Calculated properties

DFT-PBEsol run on cubic perovskite potassium manganese fluoride (remark: not the ground state) finished: magnetic moment per atom = 1.00 μB per atom
DFT-HSE06 run on lithium tantalate (space group Cmcm) finished: computed minimum direct energy gap = 5.361 eV [experimental value: LiTaO3 (R3c): smallest direct gap 4.9 eV (298 K)]
DFT-PBE run on Rb5Cl4I (space group P4/mmm), at a pressure of 1.5 GPa finished: computed electronic band gap = 4.15 eV
MACE-MPA-0 (machine-learned potential) run on Mg3Cd3Zn2O8 (space group Pmm2), +3% biaxial strain in the (001) plane, other dimensions held finished: strain energy = 18.15 meV per atom, mean in-plane stress σ∥ (positive = tensile) = 7.958 GPa
DFT-r2SCAN run on beta-mercury sulfide finished: mean atomic volume = 26.2 Å³/atom [experimental value: volume 25.05 Å³/atom (diffraction)]
DFT-PBE run on cubic Laves phase lanthanum dialuminide (space group Fd-3m) finished: near-Fermi-level density of states (DOS, window half-width ≈ 0.2 eV) = 0.647 states/eV per atom
vdW-DF-cx run on hexagonal hafnium diboride finished: wavenumber of the lowest-lying optical phonon at the Brillouin zone centre (negative if imaginary) = 446.7 cm^-1
DFT-r2SCAN run on BiNi7O12 (space group Cm) finished: magnetic moment per atom = 0.35 μB per atom
DFT-PBEsol run on Ni3In2Bi2 (space group C2/m), +2.4% biaxial strain in the (010) plane, other dimensions held finished: average nearest-neighbour interatomic distance = 2.633 Å, shortest Ni–X distance (X in the first shell) = 2.608 Å, distance from Ni to its farthest first-shell neighbor = 2.933 Å
PBE+D3(BJ) run on NbWMoS6 (space group Cm), +2% biaxial strain in the (100) plane, other dimensions held finished: average nearest-neighbour interatomic distance = 2.417 Å, shortest W–X distance (X in the first shell) = 2.400 Å, distance from W to its farthest first-shell neighbor = 2.429 Å
DFT-PBE run on WGeO4 (space group Pnna) (remark: doubtful) finished: hole effective mass (harmonic mean over directions) = 2.981 m_e
DFT-r2SCAN run on CdZn3SeTe3 (space group P3m1), at a pressure of 4.5 GPa finished: wavenumber of the lowest-lying optical phonon at the Brillouin zone centre (negative if imaginary) = 22.44 cm^-1
DFT-PBE run on Ga4Te2SeS (space group Pm) finished: mean atomic volume = 29.4 Å³/atom
GLLB-SC run on MgZnTe2 (space group P3m1), -2.4% biaxial strain in the (0001) plane finished: hole effective mass (harmonic mean over directions) = 0.363 m_e
HSE06@PBE run on hexagonal zinc telluride (space group P63mc) finished: computed minimum direct energy gap = 2.255 eV [experimental value: ZnTe (P63mc): band gap 2.3 eV (nanostructure, micro-photoluminescence of single nanowires at room temperature)]
DFT-PBE run on La2MgMoO6 (space group R-3) finished: near-Fermi-level density of states (DOS, window half-width ≈ 0.2 eV) = 0.467 states/eV per atom, spin polarisation in the vicinity of the Fermi level = 100 %, largest local spin magnetic moment μ_spin = 1.517 Bohr magnetons
DFT-PBE run on CoCuAl2 (space group Pmc21) finished: near-Fermi-level density of states (DOS, window half-width ≈ 0.2 eV) = 0.430 states/eV per atom
DFT-PBEsol run on KLaTi2O6 (space group P4/mmm), -1.2% (001) biaxial strain finished: computed electronic band gap = 1.90 eV
DFT-PBEsol run on wurtzite cadmium sulfide finished: elastic modulus C33 = 96.08 GPa, elastic modulus C44 = 15.21 GPa, Poisson's ratio (Voigt–Reuss–Hill average) = 0.371, longitudinal acoustic velocity (polycrystalline average) = 4.187 km/s, polycrystalline transverse sound velocity = 1.898 km/s, ΘD (elastic) = 219.0 K [experimental value: C33 93.6 GPa (hexagonal, single crystal, constant electric field), C44 14.7 GPa (hexagonal, single crystal, 293 K, ultrasonic), Poisson's ratio 0.38 (hexagonal, 293 K, polycrystal average from single-crystal data), longitudinal speed of sound 4.5 km/s (single crystal, 300 K, piezoelectrically active mode), transverse speed of sound 1.76 km/s, Debye temperature 215 K (hexagonal)]
PET-OMAD-S (machine-learned potential) run on LaAgO2 (space group R-3m) finished: mean atomic volume = 18.9 Å³/atom
MACE-MPA-0 (machine-learned potential) run on B5AlN6 (space group R3) finished: formation energy per atom = -1.09 eV/atom
DFT-PBEsol run on HgMg3S2Se2 (space group Cmm2) finished: bulk elastic modulus = 53 GPa
PET-OMAD-S (machine-learned potential) run on α-hafnium, +2% uniaxial deformation along [11-20] finished: mean atomic volume = 21.9 Å³/atom [experimental value: unstrained Hf (P63/mmc): volume 22.35 Å³/atom (diffraction)]
PBE+D3(BJ)-ATM run on ZrPtS4 (space group P2/m) finished: mean atomic volume = 20.0 Å³/atom
DFT (LDA) run on LuFeBC (space group P4mm) finished: magnetic moment per atom = 0.34 μB per atom
DFT-PBEsol run on YGa5N6 (space group P2/m) finished: mean atomic volume = 10.3 Å³/atom
DFT-PBEsol run on Hf2ZrTiSi4 (space group Pm) finished: mean atomic volume = 16.3 Å³/atom
DFT-PBEsol run on MgZnSe2 (space group R3m), -1.5% uniaxial strain along [0001] finished: mean atomic volume = 24.1 Å³/atom
rigid-ion Morse (force field) run on Mg2Zn5O7 (space group Cm), +2.4% (001) biaxial strain finished: strain energy = 9.387 meV per atom, mean in-plane stress σ∥ (positive = tensile) = 5.332 GPa
DFT-r2SCAN run on Ge4SnSiN8 (space group R3m), +0.5% (0001) biaxial strain finished: computed minimum direct energy gap = 2.031 eV
Tersoff (force field) run on Ge3Si (space group P3m1), +2.4% (0001) biaxial strain finished: wavenumber of the lowest-lying optical phonon at the Brillouin zone centre (negative if imaginary) = 76.47 cm^-1
PET-OMat-S (machine-learned potential) run on Cd5In3 (space group P3m1) (remark: doubtful: it relaxed to a cell whose proportions differ from the given one's by over 8%) finished: mean atomic volume = 25.1 Å³/atom